[MACE-MPA-0 (machine-learned potential)] TaW₇ [Cmmm] (remark: without LO-TO splitting): highest phonon wavenumber at q = 0 (without LO–TO splitting) = 201 cm⁻¹
[MACE-MPA-0 (machine-learned potential)] CoGd₂MnPb₂ [P-4m2] (remark: without LO-TO splitting): highest phonon wavenumber at q = 0 (without LO–TO splitting) = 180 cm⁻¹
[SevenNet-l3i5 (machine-learned potential)] CaO₆Ru₂Sr [P4/mmm] (remark: without LO-TO splitting): highest phonon wavenumber at q = 0 (without LO–TO splitting) = 656 cm⁻¹
[SevenNet-0+D3(BJ) (machine-learned potential)] Cl₃Ti, isolated sheet (remark: without LO-TO splitting): highest phonon wavenumber at q = 0 (without LO–TO splitting) = 303 cm⁻¹
[GGA-PBEsol] ZrWC2 [P-6m2], +2% biaxial strain in the (0001) plane, other dimensions held (remark: without LO-TO splitting): highest phonon wavenumber at q = 0 (without LO–TO splitting) = 661 cm⁻¹
[PET-OMat-S (machine-learned potential)] Mn₂PdRh [P4/mmm] (remark: not the ground state; without LO-TO splitting): highest phonon wavenumber at q = 0 (without LO–TO splitting) = 255 cm⁻¹
[MACE-MPA-0 (machine-learned potential)] AuZn [Pm-3m], on the lattice of MnZn (remark: without LO-TO splitting): highest phonon wavenumber at q = 0 (without LO–TO splitting) = 209 cm⁻¹
[PET-OMAD-S (machine-learned potential)] CSi7 [Pmm2] (remark: without LO-TO splitting): highest phonon wavenumber at q = 0 (without LO–TO splitting) = 692 cm⁻¹
[GGA-PBEsol] cubic GaN, biaxially strained by +1.2% in the (110) plane (remark: without LO-TO splitting): highest phonon wavenumber at q = 0 (without LO–TO splitting) = 526 cm⁻¹; vs experiment: unstrained GaN (F-43m): highest zone-centre phonon = 552 cm⁻¹
[PET-OMAD-S (machine-learned potential)] ScInO3 [R3c], -1.5% biaxial strain in the (0001) plane (remark: without LO-TO splitting): highest phonon wavenumber at q = 0 (without LO–TO splitting) = 632 cm⁻¹
[MACE-MPA-0 (machine-learned potential)] CoMoRu₂ [P-6m2] (remark: without LO-TO splitting): highest phonon wavenumber at q = 0 (without LO–TO splitting) = 200 cm⁻¹
[LDA] GeN₂Zn [R3m], biaxially strained by +1.6% in the (0001) plane (remark: without LO-TO splitting): highest phonon wavenumber at q = 0 (without LO–TO splitting) = 770 cm⁻¹; vs experiment: unstrained GeN2Zn (Pna21): highest zone-centre phonon = 785.9 cm⁻¹ (single crystal, polarized micro-Raman)